Compound & Space group & Method & Volume [Å³/atom] & experiment \\
\hline
Cu2Fe3O5 & #12 & r2SCAN+U & 11.2 & - \\
Cl2Pt4Se3 & #119 & r2SCAN+rVV10 & 21.8 & - \\
AcInMg2Se5 & #36 & r2SCAN+rVV10 & 24.5 & - \\
Rh2SnV & #139 & PBE & 15.4 & volume 15.04 Å³/atom (diffraction) \\
alpha-molybdenum monoboride & - & r²SCAN & 10.3 & volume 10.23 Å³/atom (diffraction) \\
Heusler InLuPd2 & - & r²SCAN & 18.5 & - \\
Ag3KS2 & #12 & r2SCAN+rVV10 & 21.6 & - \\
CsInP2 & #20 & r2SCAN+rVV10 & 30.3 & - \\
CsGdO2 & P63/mmc & PBE & 19.4 & - \\
Cl3FeMgO & #11 & r2SCAN+U+rVV10 & 19.6 & - \\
Li2Mn3O(BO3)2 & Cc & r²SCAN & 10.5 & - \\
palladium(II) chloride & #71 & r2SCAN+rVV10 & 22.9 & PdCl2 (Pnnm): volume 23.33 Å³/atom (diffraction) \\
Cl2LiTl & #140 & r²SCAN & 24.1 & - \\
manganese(III) oxide & #43 & r2SCAN+U+rVV10 & 10.0 & Mn2O3 (Ia-3): volume 10.44 Å³/atom (diffraction) \\
Ni4Pt5Al9 & P-3m1 & PBE & 13.7 & - \\
RhNbO4 & P-421m & r²SCAN & 11.2 & - \\